DFT-PBEsol predicts that Cr4ZnSnC2 (P-6m2) has a density of states within about 0.2 eV of the Fermi level of 0.942 states/eV per atom, a spin polarisation near the Fermi level of -3.15 % and a largest spin moment on one atom of 0.586 μB.
GFN1-xTB (tight binding) gives Ge7C (C2/m) (+2.25% biaxial strain in the (001) plane) a density of states within about 0.4 eV of the Fermi level of 0.119 states/eV per atom, an energy relative to the unstrained cell of 9.429 meV/atom and a mean in-plane stress, positive in tension of 3.006 GPa.
PET-OMat-S (machine-learned potential) predicts that YNi2Si2 (I4/mmm) (+2% uniaxial strain along [001]) has a volume of 15.0 Å³/atom. In the lab, unstrained YNi2Si2 (I4/mmm) shows a volume of 14.97 Å³/atom (diffraction).
SCAN gives wurtzite zinc(II) sulfide (P6_3mc) ((10-10) in-plane biaxial strain of +0.75%) a volume of 19.5 Å³/atom. In experiments on unstrained ZnS (P63mc), the volume is 19.81 Å³/atom (diffraction).
PET-OMat-S (machine-learned potential) predicts that Rb2LiBiCl6 (P4/mmm) has a shear modulus (Hill average) of 7.76 GPa, a Young's modulus (Hill average) of 20.23 GPa, an elastic constant C11 of 55.04 GPa, an elastic constant C12 of 8.83 GPa, an elastic constant C13 of 8.10 GPa and an elastic constant C33 of 16.98 GPa.
DFT-PBEsol gives Li2TaNbO6 (R3) a calculated smallest direct gap of 3.524 eV.
DFT-HSE06 gives RbTiOSe (Pmm2) a largest spin moment on one atom of 0.860 μB.
DFT-r2SCAN predicts that moissanite-6H (carborundum) (relaxed from P63mc polymorph 2) has a calculated smallest direct gap of 3.552 eV. As measured, SiC (3C, F-43m) has a smallest direct gap of 6.0 eV (298 K).
DFT-PBE predicts that ZrTi3Si2Ge2 (Pmmm) (at 12 GPa) has a density of states within about 0.2 eV of the Fermi level of 0.545 states/eV per atom.
MACE-MPA-0 (machine-learned potential) predicts that wurtzite cadmium(II) selenide (P6_3mc) has a volume of 30.3 Å³/atom. In experiments on it, the volume is 28.05 Å³/atom (diffraction).
DFT-PBE gives RuCuAl4 (P2_1/m) a calculated band gap of 0.00 eV.
PET-OMat-S (machine-learned potential) gives CuGeP2 (I-42d) an elastic constant C44 of 31.34 GPa.
PBE+D3(BJ) gives AgSbPCl (Amm2) (P = 3 GPa) a calculated band gap of 0.00 eV.
DFT-r2SCAN predicts that Ta3Ge4Si2 (C222) (-2% uniaxial strain along [001]) has a lattice constant a of 4.929 Å, a lattice constant b of 8.538 Å, a lattice constant c of 6.547 Å, a density of 10.72 g/cm³, a mean distance to the nearest neighbour of 2.568 Å and a shortest distance from Ta to its first shell of neighbours of 2.589 Å.
DFT-PBE predicts that Cu6InAuS4 (R-3) ((10-10) in-plane biaxial strain of -1.5%) (remark: doubtful) has a density of states within about 0.4 eV of the Fermi level of 0.217 states/eV per atom.
PBE+U predicts that Sr4Mn6O18I (I23) has a largest spin moment on one atom of 3.150 μB.
revTPSS predicts that Au (gold) has a bulk modulus of 178 GPa. As measured, it has a bulk modulus of 167 GPa.
DFT-PBE predicts that Cd4SbB3O10 (Cm) (-3% equibiaxial strain in (010), other strain components zero) has a mean distance to the nearest neighbour of 1.645 Å, a shortest distance from O to its first shell of neighbours of 1.375 Å and a longest distance from O to its first shell of neighbours of 2.018 Å.
PET-OMat-S (machine-learned potential) gives theta-CuGa2 (+4.5% equibiaxial strain in (001), other strain components zero) an energy relative to the unstrained cell of 26.67 meV/atom and a mean in-plane stress, positive in tension of 5.338 GPa.
DFT-PBEsol predicts that Y4Ga3BN8 (Pm) (remark: doubtful: it includes the strain energy of another functional's geometry) has a formation energy of -1.08 eV/atom.
TPSS gives PbBi (P-6m2) a density of states within about 0.2 eV of the Fermi level of 0.565 states/eV per atom and a mean Fermi velocity of 11.25 10⁵ m/s.
DFT-PBE gives Ba2ZrNbO6 (Fm-3m) a density of 6.338 g/cm³, a mean distance to the nearest neighbour of 2.235 Å, a lattice constant a of 8.346 Å and a shortest distance from Nb to another atom of 2.046 Å.
PBE+D3(BJ) predicts that CuSnO2 (P4mm) (-3.6% biaxial strain in the (001) plane) (remark: doubtful) has a lattice constant c of 4.460 Å, a density of 5.851 g/cm³ and a strain normal to the (001) plane of 5.162 %.
PW91 gives Ir3HgN (Pm-3m) a density of states within about 0.2 eV of the Fermi level of 0.862 states/eV per atom.
PBE+D3(BJ) predicts that Al2AsP (P-4m2) (-0.5% [110] uniaxial strain) has a mean electronic relative permittivity of 8.825.
DFT-PBE gives HfSiO4 (hafnium orthosilicate) (Ima2) (ε = +1% along [100], all other strain components zero) an energy relative to the unstrained cell of 0.700 meV/atom and a uniaxial stress, positive in tension of 1.075 GPa.
r²SCAN+D3(BJ) gives BiScSb2Te6 (R3m) a volume of 32.6 Å³/atom.
DFT-PBE predicts that PtMn3 (Pm-3m) (remark: not the ground state) has a density of states within about 0.2 eV of the Fermi level of 1.212 states/eV per atom, a mean Fermi velocity of 3.579 10⁵ m/s, a spin polarisation near the Fermi level of 15.66 % and a largest spin moment on one atom of 0.764 μB. Experimentally, it has an ordered moment of 3 μB (Cu3Au type, for Mn, 77 K, atomically ordered).
DFT-PBE gives SnSiO4 (Cmmm) ((100) in-plane biaxial strain of -3%) a calculated band gap of 2.61 eV.
DFT-PBE gives Sn2GeTe3 (P-3m1) a lattice constant a of 4.434 Å, a lattice constant c of 10.89 Å, a density of 6.207 g/cm³, a mean distance to the nearest neighbour of 3.115 Å, a shortest distance from Ge to its first shell of neighbours of 3.044 Å and a longest distance from Ge to its first shell of neighbours of 3.044 Å.
PBE+D3(BJ) predicts that Ge5SiP6 (Cm) (+2.4% [100] uniaxial strain) has a calculated smallest direct gap of 0.564 eV.
PET-OMAD-S (machine-learned potential) predicts that cubic calcium titanium oxide (Pm-3m) (P = 8 GPa) has a volume of 10.9 Å³/atom. When CaTiO3 (Pnma) at ambient pressure is measured, the volume is 11.18 Å³/atom (diffraction).